First-principles data

According to PBEsol, K5AuBr4 (C2/m, monoclinic) (remark: without LO-TO splitting) has a highest-frequency Γ mode without LO–TO splitting of 132 cm⁻¹.

According to PET-OMAD-S+D3(BJ) (machine-learned potential), K2CdGeS4 (C2, monoclinic) (same cell size and shape as K2CdSnS4) (remark: without LO-TO splitting) has a highest-frequency Γ mode without LO–TO splitting of 377 cm⁻¹.

According to HSE06, MnOsSi4 (P4/mmm, tetragonal) (remark: without LO-TO splitting) has a highest-frequency Γ mode without LO–TO splitting of 585 cm⁻¹.

At the vdW-DF-C09 level, LaMoN2 (P4/mmm, tetragonal) (remark: without LO-TO splitting) shows a highest-frequency Γ mode without LO–TO splitting of 593 cm⁻¹.

At the PBEsol level, Sn6S2Se3Te (C2/m, monoclinic) (remark: without LO-TO splitting) shows a highest-frequency Γ mode without LO–TO splitting of 173 cm⁻¹.

According to r2SCAN, La3Ga2 (I4/mmm) (on the lattice of La3Cd2) (remark: without LO-TO splitting) has a highest-frequency Γ mode without LO–TO splitting of 112 cm⁻¹.

At the PET-OMat-S (machine-learned potential) level, Sc2PtPd (P4/mmm) (remark: without LO-TO splitting) shows a highest-frequency Γ mode without LO–TO splitting of 268 cm⁻¹.

According to PBEsol, Mg2SeTe (I-42d) (remark: without LO-TO splitting) has a highest-frequency Γ mode without LO–TO splitting of 301 cm⁻¹.

According to PBEsol, Sr4Ag (Pm-3m, cubic) (remark: without LO-TO splitting) has a highest-frequency Γ mode without LO–TO splitting of 145 cm⁻¹.

At the PBEsol level, Cs2CaTe2 (Ibam, orthorhombic) (remark: without LO-TO splitting) shows a highest-frequency Γ mode without LO–TO splitting of 239 cm⁻¹.

According to r2SCAN, Al5P4As (Imm2) (remark: without LO-TO splitting) has a highest-frequency Γ mode without LO–TO splitting of 453 cm⁻¹.

In experiments on unstrained TiO2 (anatase, I41/amd), the highest zone-centre phonon is 639 cm⁻¹ (powder, Raman). According to PBEsol, anatase TiO2 (biaxial ε∥ = -1.6%, (001) plane) (remark: without LO-TO splitting) has a highest-frequency Γ mode without LO–TO splitting of 659 cm⁻¹.

According to HSE06, ZnHfBi (P4/nmm, tetragonal) (remark: without LO-TO splitting) has a highest-frequency Γ mode without LO–TO splitting of 176 cm⁻¹.

According to HSE06, VPt (P4/mmm) (+2% uniaxial strain along [001], other dimensions held) (remark: without LO-TO splitting) has a highest-frequency Γ mode without LO–TO splitting of 220 cm⁻¹.

At the SevenNet-l3i5 (machine-learned potential) level, ScIr2Ga (Fm-3m) (-1% biaxial strain in the (110) plane) (remark: without LO-TO splitting) shows a highest-frequency Γ mode without LO–TO splitting of 237 cm⁻¹.

At the Stillinger-Weber (force field) level, Cd2HgZnS4 (P-4m2) (remark: without LO-TO splitting) shows a highest-frequency Γ mode without LO–TO splitting of 439 cm⁻¹.

According to PBEsol, ordered InSb0.25P0.75 (Cm, monoclinic) (remark: without LO-TO splitting) has a highest-frequency Γ mode without LO–TO splitting of 308 cm⁻¹.

At the PET-OMAD-S (machine-learned potential) level, B2 CoGa (Pm-3m) (+2% uniaxial strain along [001]) (remark: without LO-TO splitting) shows a highest-frequency Γ mode without LO–TO splitting of 241 cm⁻¹.

According to r2SCAN+rVV10, Sn3CuO4 (Amm2, orthorhombic) (remark: without LO-TO splitting) has a highest-frequency Γ mode without LO–TO splitting of 552 cm⁻¹.

At the PBEsol level, Ir2PdGa (P4/mmm, tetragonal) (remark: without LO-TO splitting) shows a highest-frequency Γ mode without LO–TO splitting of 237 cm⁻¹.

At the MACE-MPA-0 (machine-learned potential) level, ZrNi6Al (P4/mmm, tetragonal) (under 8 GPa pressure) (remark: without LO-TO splitting) shows a highest-frequency Γ mode without LO–TO splitting of 322 cm⁻¹.

At the PBEsol level, EuAg3Ga (I4mm, tetragonal) (remark: without LO-TO splitting) shows a highest-frequency Γ mode without LO–TO splitting of 203 cm⁻¹.

According to vdW-DF3-opt2, PbHgBr2I2 (C2/m, monoclinic) (remark: without LO-TO splitting) has a highest-frequency Γ mode without LO–TO splitting of 123 cm⁻¹.

At the PBEsol level, ordered Mg0.8Zn0.2O (I4/m, tetragonal) (remark: without LO-TO splitting) shows a highest-frequency Γ mode without LO–TO splitting of 518 cm⁻¹.